DFT results

Co3Cu (P-3m1), +1.5% biaxial strain in the (11-20) plane
functional: SCAN
magnetic moment: 1.3 μB per atom

germanium(II) selenide (GeSe) (P6₃mc, No. 186)
functional: r²SCAN
remark: doubtful: it includes the strain energy of another functional's geometry
energy relative to the rock-salt phase: 119.4 meV/atom

B2 cobalt monoaluminide
functional: revPBE
mean atomic volume: 12 Å^3/atom

BeCd₄Zn₃Te₈ (Pm, No. 6)
functional: DFT-LDA
mean atomic volume: 29 Å^3/atom

magnesium monoxide (MgO) (F4̄3m, No. 216)
functional: HSE06@PBE
computed VBM–CBM gap: 5.3 eV
experiment: MgO (Fm-3m): band gap 7.77 eV (reflectance)

Ta₃WC₄ (P2/m, No. 10)
functional: r²SCAN+rVV10
mean density of states in a window of roughly ±0.4 eV centred on E_F: 0.325 states/eV per atom

ordered Si₀.₅Sn₀.₅ (R3̄m, No. 166)
functional: optB88-vdW
Voigt–Reuss–Hill shear modulus: 36.33 GPa
VRH-averaged elastic modulus E: 88.11 GPa
elastic modulus C11: 106.1 GPa
elastic modulus C12: 27.44 GPa
elastic modulus C13: 20.29 GPa

ordered Na₀.₂₅Li₀.₇₅Ta₀.₅Nb₀.₅O₃ (Cm, No. 8)
functional: GGA-PBE
lattice parameter along the a axis: 13.47 angstrom
cell parameter along the b axis: 6.878 angstrom
length of lattice vector c: 7.732 angstrom
density ρ: 4.319 g cm⁻³
avg. NN distance r_NN: 1.915 angstrom
β angle of the conventional unit cell: 122.8 degrees

ordered PbS₀.₅Se₀.₅ (P4/mmm, No. 123)
functional: r²SCAN
mean atomic volume: 28 Å^3/atom

Ru₄Pt₂NiAl₇ (P4mm, No. 99), P = 6 GPa
functional: DFT-LDA
mean density of states in a window of roughly ±0.4 eV centred on E_F: 0.433 states/eV per atom

WMoS2Se2 (R3m)
functional: GFN1-xTB (tight binding)
computed direct band gap: 1.293 eV
experiment: WMoS2Se2 (alloy, P63/mmc): optical gap 1.74 eV (nanostructure, UV-Vis absorbance)

In6PAs5 (Cm), -1.5% biaxial strain in the (100) plane
functional: GFN1-xTB (tight binding)
energy relative to the unstrained structure: 1.931 meV/atom
average in-plane stress (tensile positive): -0.756 GPa

Au₂Al (P6₃/mmc, No. 194)
functional: r²SCAN
mean atomic volume: 17 Å^3/atom

Ba2OBr2 (Cmmm)
functional: HSE06@PBE
computed VBM–CBM gap: 4.4 eV

InGaSiO₄ (C2/m, No. 12)
functional: r²SCAN
heat of formation: -1.9 eV/atom

Fe₃RhN (Pm3̄m, No. 221), (111) plane strained biaxially by +1.6%
functional: r²SCAN
remark: doubtful
mean atomic volume: 11 Å^3/atom